PBE run on hexagonal TiB2 finished: average volume per atom = 9 A^3/atom; vs experiment: volume 8.59 Å³/atom (diffraction)